First-principles data

Compound & Space group & System & experimental value & Functional & Remark & Result \\
\hline
Ni$_{8}$Mg & I4/mmm, tetragonal & - & - & EAM (force field) & - & Hill shear modulus 43.34 GPa; polycrystalline Young's modulus (Hill) 116.3 GPa; c$_{11}$ 168.4 GPa; c$_{12}$ 84.06 GPa; c$_{13}$ 108.4 GPa; c$_{33}$ 166.7 GPa \\
Mn$_{2}$Zr$_{2}$CGe$_{2}$ & I4/mmm, tetragonal & - & - & r²SCAN & - & DOS within ~0.2 eV of E$_{F}$ 0.443 states/eV per atom; degree of spin polarisation around E$_{F}$ -11.43 %; largest atomic spin magnetic moment 3.037 μ_B \\
C$_{18}$H$_{10}$Cl$_{2}$O$_{2}$Te$_{2}$ & P$\bar{1}$, triclinic & - & - & HSE06+D3 & - & calculated energy band gap 1.56 eV \\
rhombohedral LaAlO3 & R-3c & +3.6% shear strain between [1-100] and [11-20] & - & HSE & doubtful & hole effective mass m$_{h}$* harmonically averaged over directions 1.441 mₑ \\
MnGeO3 & Cmcm & - & MnGeO3 (Pbca): volume = 12.20 Å³/atom (diffraction) & CHGNet 0.3.0 (machine-learned potential) & not the ground state & average volume per atom 10.1 Å3/atom \\
Cd$_{2}$SnHg$_{3}$Te$_{6}$ & Cm, monoclinic & - & - & r²SCAN & - & average volume per atom 28.9 Å3/atom \\
Ir2Rh4Al3Ga3 & Pmmm & - & - & vdW-DF-C09 & - & calculated energy band gap 0.00 eV \\
V$_{3}$NiN & Pm$\bar{3}$m, cubic & - & - & BEEF-vdW & - & calculated energy band gap 0.00 eV \\
CsBrF$_{6}$ & R$\bar{3}$m, rhombohedral & - & CsBrF6 (R-3): volume = 17.48 Å³/atom (diffraction) & SevenNet-l3i5 (machine-learned potential) & - & average volume per atom 20.1 Å3/atom \\
TiZnGa2 & P4/mmm & - & - & HSE & - & average volume per atom 15.0 Å3/atom \\
GeSc$_{2}$HfO$_{6}$ & P$\bar{6}$m2, hexagonal & - & - & GGA-PBEsol & - & average volume per atom 12.4 Å3/atom \\
SnGe$_{7}$C$_{2}$ & I$\bar{4}$m2, tetragonal & +1.5% uniaxial strain along [100] & - & GGA-PBEsol & - & E(ε) − E(0) 1.608 meV/atom; tension-positive uniaxial stress 1.652 GPa \\
SnGeSeTe & R3m, rhombohedral & - & - & vdW-DF3-opt1 & doubtful: it includes the strain energy of another functional's geometry & ΔH$_{f}$ -0.26 eV per atom \\
LaLiCdAs$_{2}$ & P3m1, trigonal & +1.5% biaxial strain in the (0001) plane & - & LDA & - & hole effective mass m$_{h}$* harmonically averaged over directions 0.228 mₑ \\
wurtz-kesterite Ag$_{2}$FeSiS$_{4}$ & - & spins up-down-up-down & - & LDA & - & DOS within ~0.4 eV of E$_{F}$ 0.375 states/eV per atom; largest atomic spin magnetic moment 2.922 μ_B; total energy with respect to the ferromagnetically initialised state -10.26 meV per Fe atom \\
V$_{10}$Fe & C2/m, monoclinic & - & - & MACE-MPA-0 (machine-learned potential) & - & min. optical phonon freq. at Γ (imag. as negative) 165.0 1/cm \\
D019 Fe$_{3}$Ga & - & spins up-up-down & - & LDA (VWN) & doubtful: the run may have ended in a false, metastable or unconverged electronic or spin state & magnetization M 0.30 μB/atom \\
Cs$_{3}$RbNa$_{2}$BiAs & P3m1, trigonal & - & - & r²SCAN & - & ΔH$_{f}$ -0.47 eV per atom \\
Ag$_4$Hg$_2$SSeSi$_2$Te$_6$ & P1 & - & - & MACE-MPA-0 (machine-learned potential) & - & Hill shear modulus 10.79 GPa; polycrystalline Young's modulus (Hill) 29.28 GPa; polycrystalline Poisson's ratio ν (Hill average) 0.357; longitudinal sound velocity v$_{l}$ (polycrystalline) 2.856 km/s; isotropic aggregate V$_{S}$ 1.347 km/s; θ$_{D}$ from elastic constants 143.9 K \\
Sr$_{4}$PbSnS$_{6}$ & C2/m, monoclinic & - & - & PET-MAD-S 1.6 (machine-learned potential) & without LO-TO splitting & top zone-centre optical mode 250 1/cm \\
Mg$_{7}$Sn & Fm$\bar{3}$m, cubic & - & - & r²SCAN & - & average volume per atom 22.5 Å3/atom \\
GeO$_{2}$ & Pbca, orthorhombic & - & GeO2 (amorphous, vitreous): density = 3.637 g/cm³ (298 K) & r²SCAN & - & density 5.967 g/cm^3; nearest-neighbor distance averaged over all atoms 1.874 Å; a-axis lattice constant 4.993 Å; b lattice parameter 8.802 Å; unit-cell edge length c 5.300 Å; Ge-site bond length averaged over the 6 nearest neighbours 1.891 Å \\
Sr2TiRuO6 & P4/mmm & P4/mmm order with 67% unlike pairs & - & mBEEF & - & calculated energy band gap 0.00 eV \\
Pb$_{4}$MnSe$_{2}$Te$_{3}$ & I4mm, tetragonal & - & - & PET-OMat-S (machine-learned potential) & not the ground state; without LO-TO splitting & top zone-centre optical mode 172 1/cm \\
Y2ZrO2 & I4/mmm & on the lattice of La2ZrO2 & - & r²SCAN & - & DOS within ~0.2 eV of E$_{F}$ 0.921 states/eV per atom \\
Hf$_{2}$SeS & P$\bar{3}$m1, trigonal & - & - & SOGGA & - & calculated energy band gap 0.00 eV \\
Cr$_{2}$ZrS$_{4}$ & C2/m, monoclinic & spins alternating (010) planes & - & r²SCAN & - & average volume per atom 18.4 Å3/atom \\
Ga7AlSe5S3 & P3m1 & - & - & rev-vdW-DF2 & - & average volume per atom 23.8 Å3/atom \\
Cu3AsS4 & I-42m & - & band gap = 1.2 eV & HSE & - & calculated smallest valence-to-conduction band gap at the same k-point 0.938 eV \\
BaCoO$_{2}$H & P4/mmm, tetragonal & - & - & SCAN+rVV10 & - & magnetization M 0.42 μB/atom \\
Ca2V3O8 & C2/m & +1.5% biaxial strain in the (001) plane, other dimensions held & - & GGA-PBEsol & - & magnetization M 0.23 μB/atom \\
LaLu$_{5}$IrS$_{2}$ & Amm2, orthorhombic & - & - & r2SCAN+SOC & - & DOS within ~0.2 eV of E$_{F}$ 0.810 states/eV per atom \\